Calculated properties

Task: estimate the GGA-PBE result for delafossite CoPtO2 (under uniaxial strain of +3% in the [0001] direction).
Answer: ⟨vF⟩ 5.220 10⁵ m/s

Q: What does GGA-PBEsol give for alpha-GeTe (R3m)?
A: The elastic tensor component C33 is 58.50 GPa and the elastic tensor component C44 is 43.03 GPa.

Task: estimate the rev-vdW-DF2 result for orthorhombic Al2B2N3P (Pmm2, orthorhombic) (under 0.5 GPa) (remark: doubtful).
Answer: directionally averaged hole effective mass (harmonic mean) 0.972 mₑ

Task: estimate the GGA-PBEsol result for rhombohedral AgNi3Li3O8 (R-3m, rhombohedral) (+2% equibiaxial strain in (0001)).
Answer: spin polarization near the Fermi level 45.87 %, largest local spin magnetic moment μ_spin 0.576 Bohr magnetons, total energy per atom referenced to zero strain 6.262 meV/atom and average in-plane normal stress (+ tensile, − compressive) 5.463 GPa

Task: estimate the GGA-PBE result for rhombohedral GaFe3O6 (R3, rhombohedral) (-0.5% equibiaxial strain in (0001)).
Answer: a 5.022 Å, lattice constant c 13.88 Å, crystal density 5.477 g/cm3, mean NN distance 1.933 Å, shortest Fe–X distance (X in the first shell) 1.921 Å and maximum first-shell Fe–neighbour separation r_max 2.162 Å

Q: What does rigid-ion Morse (force field) give for orthorhombic SnSiO4 (Pmmm, orthorhombic) (under 10 GPa)?
A: The atomic volume is 9.8 Å³/atom.

Task: estimate the r2SCAN+rVV10 result for SnOS (P213).
Answer: directionally averaged hole effective mass (harmonic mean) 1.378 mₑ

Q: What does PET-MAD-S 1.6+D3(BJ) (machine-learned potential) give for trigonal Ga4TeSe2S (P3m1, trigonal) (remark: without LO-TO splitting)?
A: The highest Γ-point phonon frequency is 324 1/cm.

In experiments on AlSb (F-43m), the smallest direct gap is 2.3 eV.
Q: What does GW (G₀W₀@PBE) give for zinc-blende AlSb?
A: The theoretical smallest direct gap is 2.049 eV.

When unstrained SiO2 (P3121) is measured, the volume is 12.56 Å³/atom (diffraction).
Task: estimate the PET-OMAD-S (machine-learned potential) result for orthorhombic SiO2 (Ima2, orthorhombic) (under uniaxial strain of +2% in the [100] direction).
Answer: atomic volume 18.2 Å³/atom

Q: What does r2SCAN+D3(BJ) give for rhombohedral Hg2AsCl (R3m, rhombohedral) (remark: doubtful: it includes the strain energy of another functional's geometry)?
A: The heat of formation is -0.20 eV per atom.

Task: estimate the PBE0 result for rhombohedral AlYSc2O6 (R3, rhombohedral) (with the lattice vectors of Sc2InAlO6).
Answer: theoretical smallest direct gap 7.105 eV

Q: What does RPBE give for a sheet of Mo2S2SeTe (remark: doubtful: it includes the strain energy of another functional's geometry)?
A: The heat of formation is -0.60 eV per atom.

Task: estimate the GGA-PBEsol result for orthorhombic AlCu2Co2 (Imm2, orthorhombic) (under uniaxial strain of -1% in the [100] direction).
Answer: atomic volume 11.3 Å³/atom

Q: What does GGA-PBEsol give for rhombohedral Fe2BiAlO6 (R3, rhombohedral)?
A: The largest local spin magnetic moment μ_spin is 3.642 Bohr magnetons.

Q: What does GGA-PBEsol give for monoclinic Ni3PdGe2Si2 (Pm, monoclinic)?
A: The shortest Si–X distance (X in the first shell) is 2.294 Å and the maximum first-shell Si–neighbour separation r_max is 2.837 Å.